Computed values

Q: What does DFT (PBEsol) give for chalcopyrite Ga$_2$PAs(110) surface [I$\bar{4}$2d] (5.9 Å film)?
A: The mean distance to the closest neighbouring atom is 2.365 Å, the film thickness (nucleus to nucleus) is 4.492 Å and the minimum nearest-neighbour distance is 2.321 Å.

Q: What does WC give for substitutional Co in Au (3.7% Co)?
A: The electronic DOS in a window of about ±0.4 eV centered on the Fermi energy is 0.384 states/eV per atom, the electron spin polarization in an energy window around E$_F$ is -32.80 %, the cell spin magnetic moment is 1.288 μ_B and the largest atomic spin magnetic moment is 1.700 μ_B.

Q: What does HSE06 hybrid DFT give for B1 LiCl(110) surface (3.6 Å film)?
A: The calculated lowest direct bandgap is 6.371 eV.
Experiment gives bulk LiCl (rock salt, Fm-3m) a band gap of 9.4 eV (mostly low-temperature values).

Q: What does SCAN give for tetragonal Na$_2$Al$_2$SiGe [P4mm]?
A: The electronic DOS in a window of about ±0.4 eV centered on the Fermi energy is 0.128 states/eV per atom.

Q: What does PBE+D3(BJ) give for MgPb3I8 [P2/m]?
A: The m$_e$* is 0.40 m_e.

Task: estimate the LDA+SOC result for the (110) face of cubic tin germanide (SnGe) [F$\bar{4}$3m] (10.8 Å film, hydrogen-capped) (remark: doubtful: it includes the strain energy of another functional's geometry).
Answer: γ (relative to bulk and molecular H$_2$) 0.402 J/m²

Q: What does DFT (PBEsol) give for a Cd-for-Li substitution (9-fold site) in hexagonal Li$_3$P (under +2% of biaxial strain in the (0001) plane, 1 in 54) (remark: doubtful)?
A: The cell spin magnetic moment is 0.250 μ_B and the largest atomic spin magnetic moment is 0.014 μ_B.

Q: What does DFT (PBE) give for a neutral missing Se atom in hexagonal WMoS$_2$Se$_2$ [P$\bar{6}$m2] (under -1.5% of biaxial strain in the (0001) plane (on the ordered crystal's own axes), 24-atom cell, from the pure elements) (remark: doubtful: it includes the strain energy of another functional's geometry)?
A: The defect formation energy is 1.97 eV.

Q: What does DFT-LDA give for AsI3 [R-3]?
A: The cell volume per atom is 35.1 Å³/atom.
Measurements on AsI3 (R-3) find a volume of 40.19 Å³/atom (diffraction).

Q: What does rev-vdW-DF2 give for orthorhombic Pt$_2$GeSi(100) surface [Pmma] (9.8 Å film) (remark: doubtful)?
A: The workfunction is 5.03 eV.

Q: What does DFT (PBEsol) give for Sc substituting for W (site 4 of 4) in W4S7Te [P3m1] (1 in 12) (remark: doubtful: it includes the strain energy of another functional's geometry)?
A: The substitution energy is -0.24 eV.

Q: What does DFT (PBEsol) give for orthorhombic PbSi$_2$Ge$_3$ [Imm2]?
A: The formation energy is 0.14 eV atom⁻¹.

Q: What does MS2 give for a neutral Si-on-Pd antisite (11-fold site) in TiPtPd2Si4 [Pm] (32-atom cell, from the pure elements) (remark: doubtful: it includes the strain energy of another functional's geometry)?
A: The defect formation energy is 1.57 eV.

Task: estimate the r2SCAN meta-GGA result for a neutral C vacancy in CSi7 [P-4m2] (32-atom cell, C-rich).
Answer: defect formation energy 0.98 eV

Task: estimate the DFT (PBE) result for trigonal Si$_4$GeC$_3$ [P3m1] (remark: doubtful: it includes the strain energy of another functional's geometry).
Answer: formation energy 0.09 eV atom⁻¹

Task: estimate the PBE+D3(BJ) result for rhombohedral Ge$_2$SiC(11$\bar{2}$0) surface [R3m] (7.1 Å film).
Answer: workfunction 4.52 eV

Q: What does DFT-LDA give for Cu2Sb-type MnAlGe [P4/nmm]?
A: The magnetization M is 0.65 μ_B/atom.
Experimentally, it has a saturation moment per atom of 0.567 μB (Cu2Sb type, spontaneous moment).

Q: What does DFT (PBEsol) give for the (100) face of tetragonal calcium manganese iron phosphide (CaMnFeP$_2$) [I$\bar{4}$m2] (3.8 Å film) (remark: doubtful)?
A: The mean distance to the closest neighbouring atom is 2.322 Å, the film thickness (nucleus to nucleus) is 2.359 Å and the minimum nearest-neighbour distance is 2.198 Å.

Task: estimate the r2SCAN meta-GGA result for orthorhombic intermetallic AuGa [Pnma].
Answer: calculated band gap E$_g$ 0.00 eV
Experiment gives it a band gap of 0 eV (B31, a metal, no gap).

Q: What does DFT (PBEsol) give for hexagonal zirconium palladium silicide (Zr$_3$Pd$_4$Si$_2$) [P$\bar{6}$2m]?
A: The density ρ is 8.414 g/cc, the mean distance to the closest neighbouring atom is 2.561 Å, the unit-cell parameter a is 6.756 Å, the unit cell dimension c is 3.772 Å and the mean nearest-neighbour (NN) distance of palladium for a coordination number of 9 is 2.762 Å.

Q: What does DFT (PBE) give for a neutral missing Si atom (site 1 of 2) in tetragonal HfSnSi$_2$O$_8$ [I$\bar{4}$m2] (36-atom cell, from the pure elements)?
A: The defect formation energy is 14.69 eV.

Q: What does rev-vdW-DF2 give for an ultrathin sheet of orthorhombic GeS [Pnma] (4 layers)?
A: The calculated lowest direct bandgap is 1.318 eV.
When bulk GeS (Pnma) is measured, the smallest direct gap is 1.7 eV (single crystal, 20 K, photoreflectance).

Task: estimate the PBE+D3(BJ) result for a Nb-for-Ta substitution (8-fold site) in tetragonal tantalum selenide (Ta$_2$Se) [P4/nmm] (1 in 16).
Answer: electronic DOS in a window of about ±0.4 eV centered on the Fermi energy 0.533 states/eV per atom

Task: estimate the PBE+D3(BJ) result for monoclinic HfSnS$_2$Se$_2$ [Pm].
Answer: cell volume per atom 23.9 Å³/atom